DFT results

Task: estimate the r2SCAN result for TiAl3-type TaPd3.
Answer: formation energy per atom -0.48 eV atom⁻¹
Experiment gives it a formation enthalpy of -144.4 kJ/mol (direct synthesis calorimetry at 1473 K).

Task: estimate the HSE06 result for LiAgCuMg4In2AlS10 (C2).
Answer: calculated electronic band gap 2.51 eV

Q: What does a learned potential, on slabs that it relaxed and DFT didn't give for BaW2O7 (P-3)?
A: The average surface energy of the equilibrium crystal shape from slabs relaxed with a machine-learned potential rather than DFT is 0.66 J/m², the Wulff area fraction of the main facet family from slabs relaxed with a machine-learning potential but not with DFT is 52 %, the flatness of the equilibrium crystal shape from slabs relaxed with a machine-learning potential rather than DFT is 1.03, the elongation of the Wulff construction from slabs optimized with a machine learning interatomic potential but not with DFT is 1 and the sphericity of the equilibrium crystal shape from slabs relaxed with a machine-learning potential rather than DFT is 0.92.

Task: estimate the r²SCAN+U result for K3MoO5 (P-3m1).
Answer: V/N 19.6 Å3/atom

Q: What does r2SCAN give for the Ti2TaC2N(10-11) surface (P6_3/mmc)?
A: The surface energy per unit area is 2.59 J/m².

Q: What does r2SCAN give for Na2BiNbO6 (P2_1/c)?
A: The B_0 is 121 GPa.

Task: estimate the r2SCAN result for Sc8Hf2N9 (P-1).
Answer: elastic shear modulus 157 GPa and Young's modulus of elasticity 374 GPa

Q: What does r²SCAN+rVV10 give for the (001) surface of WTeSe (P21/m)?
A: The surface energy per unit area is 0.17 J/m².

Q: What does a learned potential, on slabs that it relaxed and DFT didn't give for LaNiO3 (Pbcm)?
A: The average surface energy of the equilibrium crystal shape from slabs relaxed with a machine-learned potential rather than DFT is 0.98 J/m², the Wulff area fraction of the main facet family from slabs relaxed with a machine-learning potential but not with DFT is 65 %, the flatness of the equilibrium crystal shape from slabs relaxed with a machine-learning potential rather than DFT is 1.25, the elongation of the Wulff construction from slabs optimized with a machine learning interatomic potential but not with DFT is 1.16 and the sphericity of the equilibrium crystal shape from slabs relaxed with a machine-learning potential rather than DFT is 0.90.

Q: What does r²SCAN+rVV10 give for ordered In0.875Al0.125As (P2_12_12)?
A: The elastic shear modulus is 30 GPa and the Young's modulus of elasticity is 78 GPa.

Q: What does a learned potential, on slabs that it relaxed and DFT didn't give for Hf6BiTe (P4/mmm) (face: (0 0 1))?
A: The average surface energy of the equilibrium crystal shape from slabs relaxed with a machine-learned potential rather than DFT is 1.46 J/m², the Wulff area fraction of the main facet family from slabs relaxed with a machine-learning potential but not with DFT is 28 %, the flatness of the equilibrium crystal shape from slabs relaxed with a machine-learning potential rather than DFT is 1.47, the elongation of the Wulff construction from slabs optimized with a machine learning interatomic potential but not with DFT is 1, the sphericity of the equilibrium crystal shape from slabs relaxed with a machine-learning potential rather than DFT is 0.92 and the proportion of the equilibrium habit covered by {001} faces, based on MLP-relaxed slabs without DFT re-relaxation is 28 %.

Task: estimate the a search for surface states (r²SCAN) result for MgGeAs2 (I-42d) (remark: may differ on a face or cut of like energy).
Answer: calculated total extent of surface states into the band gap 0.33 eV, calculated energy by which filled surface states extend into the bandgap 0.00 eV and calculated in-gap extent of unoccupied surface states below the bulk CBM 0.33 eV